Simulation summary

Formula	Symmetry	System	Method	Remark	Result	measured
TaS2 (tantalum(IV) sulfide)	-	free-standing 2D crystal	PBE	doubtful	N(E) within ~0.4 eV of EF 0.595 states/eV per atom	-
Janus SnSSe	P3m1	-	LDA	-	ΔHf -0.4 eV per atom	-
In2Si2O7 (indium pyrosilicate)	C2/m	(110) surface plane, 15.6 Å film	HSE06@PBE	-	ionization energy 8.7 eV	-
ordered Sn0.2Ge0.4Si0.4	Cm	Al atom occupying a Si lattice site (site 3 of 4), 1 in 12	PBE	-	energy of substitution -0.1 eV	-
wurtzite lithium bromide	P63mc	neutral Li vacancy defect, 36-atom cell, Li-rich	r2SCAN	-	formation enthalpy 4.9 eV	-
WMoS2Se2	P3m1	neutral S vacancy defect (next to 3 Mo), 24-atom cell, from the pure elements	optB88-vdW	doubtful: it includes the strain energy of another functional's geometry	formation enthalpy 3.3 eV	-
GaAl5As6	Pmm2	neutral Al vacancy (site 2 of 3), 24-atom cell, from the pure elements	PET-OMat-S (machine-learned potential)	-	formation enthalpy 3.8 eV	-
HfO2	-	(100) film, about 9 Å thick	r2SCAN	-	ionization energy 5.2 eV	-
AlB2 (aluminium diboride)	P6/mmm	(10-11) surface plane, 12.2 Å film	r2SCAN	-	E_vac − EF 4.5 eV	-
Cd2Zn5STe6	R3m	-	PET-OMat-S (machine-learned potential)	-	Hill-averaged shear modulus GH 17.44 GPa; Hill Young's modulus EH 45.69 GPa; second-order elastic constant C11 63.76 GPa; second-order elastic constant C12 28.10 GPa; second-order elastic constant C13 24.14 GPa; second-order elastic constant C33 81.93 GPa	-
Mo2NiB2 (molybdenum nickel boride)	Immm	(010) surface plane, 9.0 Å film	LDA	-	N(E) within ~0.2 eV of EF 0.470 states/eV per atom	-
AlInN2	P4/mmm	-	PBE	-	theoretical band-gap energy 1.2 eV	Al0.5In0.5N (alloy, wurtzite, P63mc): optical gap 2.56 eV (film, sputtered on sapphire, degenerate n-type 10^20-10^21 cm-3, Burstein-Moss shifted)
Ag2CeYSe4(100) surface	C2/m	18.5 Å film	PBE0	-	magnetic moment 0.1 μ_B/atom	-
CrVP2(010) surface	Imm2	4.7 Å film	LDA	doubtful	surface energy σ 3.2 J/m^2	-
Li2O (lithia)	Fm-3m	-	MACE-MPA-0 (machine-learned potential)	-	volume 8 Å³/atom	volume 8.26 Å³/atom (diffraction)
Sc3InGaN5	Cm	Mg substituting for Sc (site 3 of 3), 1 in 9	PBEsol	-	energy of substitution 3.3 eV	-
CrNb2CN2(001) surface	Immm	4.6 Å film	PBEsol	-	E_vac − EF 3.8 eV	-
LuFe2	Fd-3m	Ta atom occupying a Lu lattice site, 25% Ta	PBEsol	-	N(E) within ~0.4 eV of EF 0.870 states/eV per atom; DOS spin polarization near EF -1.52 %; net spin magnetic moment per cell 11.89 Bohr magnetons; largest local magnetic moment (spin contribution) 1.723 Bohr magnetons	-
Rb8SnGeS8	F-43m	-	PBE	doubtful: it includes the strain energy of another functional's geometry	ΔHf -0.9 eV per atom	-
ordered Ge0.5Si0.5O2	C2	-	PBE0	-	theoretical widest band gap in the vicinity of the Fermi level 6.902 eV; theoretical HOMO-LUMO gap 6.902 eV	-
ThAgPO	-	(100) film, about 8 Å thick (on the ordered crystal's own axes), with Zr for the outermost Th	r2SCAN+SOC	-	EA 3.6 eV	-
MgCdZnO3	Cm	(010) surface, 6.6 Å film	PBE	-	EA 4.2 eV	-
TlBiTe2 (thallium bismuth ditelluride)	R-3m	(10-10) surface plane, 6.6 Å film	HSE03	doubtful: the step to a band edge, which was taken from another method's bands, may not hold here	theoretical lowest direct band-gap energy E_dir 0.340 eV	-
rocksalt strontium monotelluride(110) surface	-	9.5 Å film	HSE06+D3(BJ)	-	EA 2.3 eV	SrTe (Fm-3m): electron affinity 2.4 eV (temperature dependence of conductivity and thermionic emission)
Cu4Zr3Pd	Im-3m	-	PET-OMat-S (machine-learned potential)	doubtful: the cell and its end members may not have kept one structure	excess enthalpy over a mechanical mixture of Pm-3m CuZr and Pm-3m CuPd 8.716 meV/atom	-
ordered Zr0.25Ti0.75B2	P6/mmm	-	r2SCAN	-	ΔHf -1.1 eV per atom	-
CdCl2-type nickel dichloride	R-3m	free-standing 2D crystal, 3 layers	r2SCAN	-	EA 5.0 eV	-
W	Im-3m	-	LDA (VWN)	-	N(E) within ~0.4 eV of EF 0.504 states/eV per atom	-
ordered W0.5Mo0.5Te2	P-6m2	In atom occupying a W lattice site, 1 in 4	PET-OMat-S (machine-learned potential)	doubtful: it includes the strain energy of another functional's geometry	energy of substitution 2.0 eV	-
Pt2Cu2Te3S	I4/mmm	-	PBEsol	-	ΔHf 0.0 eV per atom	-
Li5CuNb2S8	P-4m2	far pair	r2SCAN	-	minimum distance between the two copper atoms 5.682 Å	-
Cd (cadmium metal)	I4/mmm	(001) surface plane, 4.3 Å film	r2SCAN	doubtful	N(E) within ~0.2 eV of EF 0.543 states/eV per atom	-